According to PET-OMat-S+D3(BJ) (machine-learned potential), copper scandium oxide (P6̄m2) (external pressure of 2.5 GPa) has a volume of 12 Å³/atom. Measurements on CuScO2 (P63/mmc) at ambient pressure find a volume of 12.78 Å³/atom (11 K, diffraction). According to DFT-PBEsol, CoCuAl₂ (P4/mmm) (external pressure of 2.5 GPa) has a volume of 12 Å³/atom. According to DFT-PBEsol, OsCo (Pm-3m) has a volume of 12 Å³/atom. According to DFT-PBEsol, ilmenite cadmium metastannate (R3̄) has a volume of 13 Å³/atom.